## AlPO4 (aluminium phosphate) in I-4
r²SCAN+rVV10 results
V/N: 14.8 Å³ per atom
lab value: volume 12.94 Å³/atom (diffraction)

## V5P3 in P63/mcm, (10-12) facet
r²SCAN results
electron work function: 4.42 eV

## Ce3Sn5 in Cmcm, (221) facet
r²SCAN results
surface energy γ: 0.72 J/m²

## 2H delafossite silver aluminum oxide, temperature: 300, carriers: electrons, doping: 19
AMSET in r²SCAN results
μ_e (AMSET, 300 K): 78 cm² V⁻¹ s⁻¹
Seebeck coefficient calculated with AMSET at 300 K and an electron concentration of 10¹⁹ cm⁻³: -216 μV/K
peak n-type thermoelectric power factor S²σ at 300 K from AMSET: 4.8 μW/(cm K²)

## Cu2HgSiTe2S2 in C2
r²SCAN+rVV10 results
formation energy: -0.28 eV per atom

## NbMo5 in Cmmm, (111) surface
r²SCAN+rVV10 results
surface energy γ: 3.64 J/m²

## GaSb (gallium antimonide)
r²SCAN results
total magnetic moment per atom: 0.00 μB/atom

## AsSeS in C2/m
r²SCAN+D4 results
crystal density: 4.52 g/cm³
energy above the convex hull of competing phases: 116 meV per atom

## ZnSnBiSb in R3m
r²SCAN+rVV10 results
crystal density: 6.58 g/cm³
energy above the convex hull of competing phases: 84 meV per atom
cohesive energy: 2.58 eV per atom
DOS(E_F): 0.15 per eV per atom

## AgIn3As2Te2 in P-4m2
r²SCAN+rVV10 results
phonon mean free path at 50% cumulative lattice thermal conductivity at 300 K (BTE, r2SCAN): 19.2 nm
four-phonon scattering rate of heat-carrying phonons normalized to their total rate at 300 K (Boltzmann equation, r2SCAN functional): 29.1 %

## K2ZnSnTe4 in I-42m
r²SCAN results
lattice thermal conductivity κ_a at 300 K from r2SCAN BTE calculations: 0.72 W/m·K
phonon thermal conductivity along b at 300 K from r²SCAN Boltzmann transport calculations: 0.72 W/m·K
phonon thermal conductivity along the c axis at 300 K from r2SCAN Boltzmann transport calculations: 2.19 W/m·K
phonon mean free path at 50% cumulative lattice thermal conductivity at 300 K (BTE, r2SCAN): 15.9 nm
mean κ_lat at 300 K with no phonon–isotope scattering (r2SCAN phonon BTE): 1.23 W/m·K
four-phonon scattering rate of heat-carrying phonons normalized to their total rate at 300 K (Boltzmann equation, r2SCAN functional): 13.9 %

## Nb8RhSi2Sb4 in I-42m
r²SCAN, from the optical spectrum results
Drude plasma frequency: 2.80 eV

## aragonite calcium carbonate
HSE06 results
total magnetic moment per atom: 0.00 μB/atom

## YPt2Zn4 in P42/mnm, (100) facet
r²SCAN results
surface energy γ: 1.21 J/m²

## ordered MoTe1.5Se0.5 in P3m1
a photodiode's simulation (drift-diffusion, with HSE06's gap and carriers and r²SCAN+rVV10's spectrum) results
photodiode f_3dB: 12.56 GHz
bandwidth-efficiency product: 12.51 GHz
saturation current density J_sat: 1010.7 A/cm²
QE (λ = 850 nm): 100 %

## cuspidine-type La4Ga2O9
r²SCANh results
total magnetic moment per atom: 0.00 μB/atom

## ScPdZn in Cmcm
PBEsol results
bulk resistivity at room temperature: 17.3 μΩ·cm

## ZnGaPS in R3m
BSE on r²SCAN results
X-ray linear dichroism (XLD) at the sulfur K edge: 0.24 Mb
BSE core-exciton binding energy of the first S K-edge peak: -0.8 eV

## Sc6Ru5Ag in P-3m1
r²SCAN results
K_0: 140 GPa

## Y2SiTe in R-3m
HSE06 results
calculated band-gap energy: 0.00 eV

## perovskite LuGaO3 in Pnma, (100) surface
r²SCAN results
surface energy γ: 1.61 J/m²

## hibonite (CA6), (10-10) facet
r²SCAN+rVV10 results
surface energy γ: 2.33 J/m²

## Gd5Y3O12 in I212121
harmonic phonons in HSE06 (as a correction to r²SCAN's, with PBEsol's Born charges) results
HSE06 rms displacement of O along one axis at 298 K: 0.076 Å
O-projected mean phonon frequency ⟨ω⟩ from HSE06: 392 cm⁻¹

## Ni5O8 in R-3m
r²SCAN+U results
crystal density: 5.25 g/cm³
energy above the convex hull of competing phases: 59 meV per atom

## GaSbS4 in P2/m, temperature: 300
HSE06+D3 results
HSE06 κ_ph(300 K) along the crystallographic c axis from the Peierls–Boltzmann equation: 2.89 W/m·K

## tetragonal calcium titanium oxide in I4/mcm
HSE06 results
high-frequency dielectric constant: 5.04
min. optical phonon freq. (Γ point): -106 cm⁻¹
maximum phonon frequency ω_max at Γ (with NAC): 862 cm⁻¹
lab value: CaTiO3 (Pnma): electronic permittivity 5.7 (single crystal, infrared reflectivity fit)

## Ag2CdSiS4 in Pmn21
HSE06 results
calculated band-gap energy: 2.23 eV
lab value: band gap 2.56 eV (powder, diffuse reflectance)

## pyrochlore scandium pyrogermanate, (331) facet
r²SCAN results
surface energy γ: 1.66 J/m²

## Ge3P4 in I-42m, temperature: 600, bands: hse06, carriers: electrons, doping: 19
phonons at Γ and the response to a field (r²SCAN) results
ε_s (AMSET input): 15.0
effective polar phonon frequency in energy units: 42 meV

## Ag2CuSbS4 in I-42m
r²SCAN results
formation energy: -0.20 eV per atom

## CuInGeSe4 in I-4
HSE06 results
calculated band-gap energy: 1.73 eV
lab value: CuInGeSe4 (tetragonal): band gap 1.26 eV

## FeSn2 (iron distannide) in P6222, (0001) facet
r²SCAN results
surface energy γ: 0.69 J/m²